Computed values

[PBEsol] CaGeTe2 (space group R-3m): C13 = 34.95 GPa, C33 = 77.47 GPa, C44 = 43.19 GPa, ν (Hill average) = 0.238, longitudinal acoustic velocity (polycrystalline average) = 4.029 km/s, polycrystalline shear wave velocity = 2.361 km/s
[rVV10] BF₂ (space group P2₁/c), under an applied pressure of 2 GPa: min. optical phonon freq. at Γ (imag. as negative) = 39.25 cm-1
[PBEsol] MgSiO3 post-perovskite (space group Cmcm): arithmetic mean of the Voigt and Reuss shear moduli = 122.2 GPa, Young's modulus E in the Hill approximation = 307.9 GPa, ν (Hill average) = 0.260, longitudinal acoustic velocity (polycrystalline average) = 9.607 km/s, polycrystalline shear wave velocity = 5.475 km/s; vs expt.: MgSiO3 (Pnma): longitudinal speed of sound 11.03 km/s (isotropic average of Brillouin elastic constants); MgSiO3 (bridgmanite, Pnma): shear modulus 184.2 GPa, transverse speed of sound 6.69 km/s; MgSiO3 (orthorhombic): Poisson's ratio 0.216 (single crystal, 298 K, Hill average from single-crystal elastic constants, Brillouin scattering); MgSiO3 (phase not stated): Young's modulus 90 GPa (ceramic)
[HSE06] intermetallic Ba₂PdLi (space group R3m) (remark: doubtful: differences from other cells or methods may come from unequal k-meshes, smearings or other settings): min. optical phonon freq. at Γ (imag. as negative) = 45.18 cm-1
[r2SCAN] B₇P₂As₃Sb₂ (space group R3m), +3.6% biaxial strain parallel to (11-20): volume = 15 A^3/atom
[LDA] Sr₂SeH₂ (space group I4/mmm) (remark: doubtful): electron effective mass = 0.35 m_0
[WC] HfNi₂Si₂ (hafnium nickel silicide) (space group I4/mmm), under an applied pressure of 10 GPa (remark: without LO-TO splitting): highest-frequency Γ mode without LO–TO splitting = 574 cm-1
[PET-OMat-S (machine-learned potential)] Ir3Co (space group Pm-3m): min. optical phonon freq. at Γ (imag. as negative) = 106.4 cm-1